Simulation summary

DFT-HSE06 run on zinc-blende BePo in F-43m finished: calculated E_g^dir = 2.53 eV, crystallographic density D_x = 7.25 g/cm³, decomposition energy ΔE_d (compound minus competing phases) = -152 meV/atom [lab value: density = 7.3 g/cm³ (sphalerite)]
PBE-D3(BJ) run on zeolitic AlAsO4 (IZA code LAU) under 3 bar at 380 K finished: energy relative to quartz = 13.2 kJ/mol per T
DFT-r2SCAN run on D023 ZrAl3 in I4/mmm finished: formation energy = -0.53 eV/atom [lab value: formation enthalpy = -206.4 kJ/mol, or -0.5348 eV/atom (D023 tetragonal (tI16), 298 K, solution calorimetry in liquid Al)]
DFT (LDA) run on Mg4Ca3Si4 in Immm, no. 71 finished: mean atomic volume = 20.7 Å3/atom
VASP (RPBE) run on Cu/Co/Ru(0001) at −0.2% strain, 190 °C finished: minimum site-exchange energy with the second layer = 0.70 eV, energy of adsorption of CO on the surface = -0.567 eV, frequency of the M–CO stretching mode for atop-bound CO = 372 1/cm, C–O stretching frequency of atop CO = 2050 1/cm
DFT-r2SCAN run on SiC: 4H-SiC with 1 Al and 2 C added, and 2 Si removed, in charge state −1, structure e77e00 finished: net change in energy since the start = -4.80 eV
r²SCANh run on Na2Ba4V2O11 in P-1, no. 2 finished: magnetic moment per atom = 0.00 μB/atom
HSE06, with the vacuum from r²SCAN+rVV10 run on monoclinic Cu2GeS3(010) surface finished: IP (HSE06) = 5.77 eV, hybrid-functional (HSE06) electron affinity at the most stable facet = 4.25 eV
DFT-r2SCAN run on Mo3Sc2O12 in Pbcn, no. 60 finished: mean atomic volume = 18.2 Å3/atom
Our DFT code (PBEsol) run on HfO2: monoclinic HfO2 with 1 C and 1 F added, and 3 O removed, in charge state −1, structure 7f0ef7 finished: net change in energy since the start = -0.76 eV
DFT-r2SCAN run on Ni2SmCa2 in C2/m, no. 12 finished: mean atomic volume = 25.4 Å3/atom
DFT-r2SCAN run on HgAu2Zr(110) surface in Fm-3m, no. 225 finished: vacuum work function = 4.47 eV
DFT-r2SCAN run on DyMg3 in Fm-3m finished: mean atomic volume = 24.2 Å3/atom [lab value: volume = 24.27 Å³/atom (diffraction)]
DFT-r2SCAN run on AlHfPd2(0001) surface in P63/mmc, no. 194 finished: surface formation energy = 1.80 J m⁻²
DFT-r2SCAN run on Be(10-11) surface in P63/mmc, no. 194 finished: surface formation energy = 1.95 J m⁻² [lab value: Be (hcp, P63/mmc): mean surface energy = 1 J/m²]
DFT-r2SCAN run on scheelite CrCaO4 finished: crystallographic density D_x = 3.51 g/cm³, decomposition energy ΔE_d (compound minus competing phases) = 27 meV/atom, E_coh per atom = 5.32 eV/atom [lab value: CrCaO4 (I41/amd): density = 3.12 g/cm³]
DFT-PBE run on PtAc(010) surface in Cmcm, no. 63 finished: surface formation energy = 0.70 J m⁻²
DFT-r2SCAN run on HfMnN2 in P2/c, no. 13 finished: formation energy = -1.29 eV/atom
DFT-r2SCAN run on Sn2Sc2Ba in I4/mmm, no. 139 finished: mean atomic volume = 31.3 Å3/atom
DFT-r2SCAN run on glaserite-type V2YRb3O8 finished: formation energy = -2.80 eV/atom
r²SCAN+rVV10 run on Ti2La2Ge2H3 in I4/mmm, no. 139 finished: mean atomic volume = 16.2 Å3/atom
r²SCAN+rVV10 run on CuBaN in Cmcm, no. 63 finished: formation energy = -0.48 eV/atom
VASP (PBEsol with hybrid band edges) run on Si, doped with 10^17.5 cm⁻³ In and 10^20 cm⁻³ Sn, grown at 1000 °C with 10^−3 bar of hydrogen (remark: in holes, at the solubility limit) finished: log10 of the doping limit per cubic centimeter = 16.68
DFT-PBE run on C14 Os2Ce in P63/mmc, no. 194 finished: magnetic moment per atom = 0.00 μB/atom